First-principles data

GdAlO3 (C2/m, no. 12) was studied in PBE, where its volume equals 12.4 Å³/atom. In experiments on GdAlO3 (Pnma), the volume is 10.38 Å³/atom (295 K, diffraction). Co2NiAg (Pmm2, no. 25) was studied in r2SCAN (remark: doubtful: it includes the strain energy of another functional's geometry), where its formation energy equals 0.32 eV/atom.